Calculated properties

Compound & Space group & Case & Method & Remark & Result & observed \\
\hline
CuSO4 & P21/m & sheet, 2 layers & r2SCAN+D4 & not the ground state & highest spin moment of any atom 0.671 μ_B & - \\
ordered Zr$_{0.5}$Ti$_{0.5}$As & #160 & neutral $\mathrm{As_{Zr}}$ defect, periodic cell with 28 atoms & vdW-DF-cx & - & density of states within about 0.4 eV of the Fermi energy 0.387 states/eV per atom & - \\
CCr$_2$Sc$_2$Si$_2$ (100) surface & #12 & d$_{slab}$ = 12.7 Å & vdW-DF-cx & - & E$_{vac}$ − E$_F$ 3.41 eV & - \\
Sc4Rh2CoPd & R-3m & (10-10) surface, 5.2 Å film & HISS & - & density of states within about 0.2 eV of the Fermi energy 0.537 states/eV per atom & - \\
Cd5ZnS3Te3 & Cm & neutral Te-on-Cd antisite (site 4 of 5), 36-atom cell & SCAN+rVV10 & - & calculated maximum gap around the Fermi energy 0.475 eV; calculated gap between the highest occupied and lowest unoccupied levels 0.475 eV & - \\
Al$_3$AsGaN$_3$ & #156 & - & rev-vdW-DF2 & - & density of states within about 0.2 eV of the Fermi energy 0.126 states/eV per atom & - \\
BaF$_6$Re & #166 & $\mathrm{Mn_{Re}}$ defect, 1 of 8 replaced & PBEsol & - & calculated maximum gap around the Fermi energy 1.121 eV; calculated gap between the highest occupied and lowest unoccupied levels 0.216 eV & - \\
Ga$_3$InN$_2$Sb$_2$ & #8 & - & v2-sregTM & - & density of states within about 0.2 eV of the Fermi energy 0.132 states/eV per atom & - \\
Hg$_2$Mg$_3$Se$_3$Te$_2$ & #8 & - & r²SCAN & - & mean bond length at the Mg site for 4-fold coordination 2.671 angstrom & - \\
Cl$_2$Fr$_4$O & - & slab model of the (100) surface, ~14 Å thick, indexed on the ordered crystal's axes, outermost Fr replaced by Rb & HISS+SOC & - & conduction band minimum below the vacuum level 1.31 eV & - \\
TiIr2RhAl4 & R-3m & In substituting for Al (8-fold site), 1 in 16 & PBEsol & not the ground state & substitutional energy 1.63 eV & - \\
Ca$_3$Ge$_4$Ir$_2$ & #12 & $\mathrm{Fe_{Ir}}$ defect, 1 of 8 replaced & HSE12 & doubtful & net magnetic moment of the simulation cell (spin only) 2.542 μ_B; highest spin moment of any atom 2.763 μ_B & - \\
Fe$_3$Si & #194 & - & SevenNet-0 (machine-learned potential) & - & volume 11.1 A^3/atom & Fe3Si (Fm-3m): volume = 11.24 Å³/atom (diffraction) \\
Ba2UMnO6 & Fm-3m & neutral U-on-Mn antisite, 40-atom cell & PBEsol & - & net magnetic moment of the simulation cell (spin only) 19 μ_B; highest spin moment of any atom 3.900 μ_B & - \\
tetragonal InTe & I4/mcm & Nb substituting for In (10-fold site), 1 in 16 & AM05 & doubtful: it includes the strain energy of another functional's geometry & substitutional energy 2.29 eV & - \\
La$_8$PdSn$_2$ (001) surface & #12 & d$_{slab}$ = 19.3 Å & SG4 & - & E$_{vac}$ − E$_F$ 2.94 eV & - \\
Lu2O2Se & P63/mmc & - & PBEsol & without LO-TO splitting & ω$_{max}$(Γ) 540 1/cm & - \\
IrMgNiSc (110) surface & #216 & d$_{slab}$ = 8.8 Å & vdW-DF3-opt2 & - & E$_{vac}$ − E$_F$ 4.13 eV & - \\
Ag$_2$CuMg & #225 & - & MACE-MPA-0 (machine-learned potential) & - & Voigt–Reuss–Hill shear modulus 18.30 GPa; isotropic Young's modulus in the Voigt–Reuss–Hill (VRH) scheme 50.80 GPa; single-crystal elastic constant C11 78.27 GPa; single-crystal elastic constant C12 74.71 GPa; single-crystal elastic constant C44 52.73 GPa; ν (Hill average) 0.388 & - \\
ScV2B6 & P6/mmm & Zr substituting for V, 1 in 12 & HSE06 & - & substitutional energy -0.36 eV & - \\
Zr2Mo2C3 & P-1 & - & HISS & - & density of states within about 0.4 eV of the Fermi energy 0.343 states/eV per atom & - \\
Li$_2$O & #225 & $\mathrm{Mn_{Li}}$ defect, 1 of 32 replaced & PBEsol & - & calculated maximum gap around the Fermi energy 1.927 eV; calculated gap between the highest occupied and lowest unoccupied levels 0.000 eV & undoped Li2O (Fm-3m): band gap = 8.0 eV \\
MgPd$_4$Ti$_2$Zn & #166 & neutral $\mathrm{V_{Pd}}$ defect (8-fold site), 32-atom supercell, referenced to the pure elements & PBEsol & - & defect formation energy 1.86 eV & - \\
GeO & - & 2D form & PBEsol & - & conduction band minimum below the vacuum level 3.04 eV & - \\
Mo$_6$Nb$_3$Si$_4$V$_3$ & #1 & - & HSE06 & - & density of states within about 0.4 eV of the Fermi energy 0.319 states/eV per atom; mixing enthalpy with respect to R32 V$_3$Mo$_3$Si$_2$ and R32 Nb$_3$Mo$_3$Si$_2$ 26.33 meV/atom & - \\
Ag$_3$Pt$_5$ & #12 & - & HISS & - & density of states within about 0.4 eV of the Fermi energy 0.547 states/eV per atom & - \\
YPt2Cu & I4/mmm & (100) surface, 6.1 Å film & HSE03 & - & E$_{vac}$ − E$_F$ 3.72 eV & - \\
Al$_2$AsIn$_2$PSb$_2$ & #38 & - & PET-OMat-S (machine-learned potential) & - & compression modulus 51 GPa & - \\
Zr2RuOsFe2Sn2 & P-42m & - & r²SCAN & - & volume 15.9 A^3/atom & - \\
Ba$_2$GaSr & #123 & - & r2SCAN+SOC & - & density of states within about 0.2 eV of the Fermi energy 0.781 states/eV per atom; ⟨v$_F$⟩ 3.431 10⁵ m/s & - \\
Cd$_3$S$_2$Te$_4$Zn$_3$ & #6 & - & PET-OMAD-S (machine-learned potential) & - & volume 27.7 A^3/atom & - \\
Ba5Ga5Si & P-6m2 & neutral Si-on-Ga antisite (4-fold site), 33-atom cell, from the pure elements & r²SCAN & - & defect formation energy 0.26 eV & - \\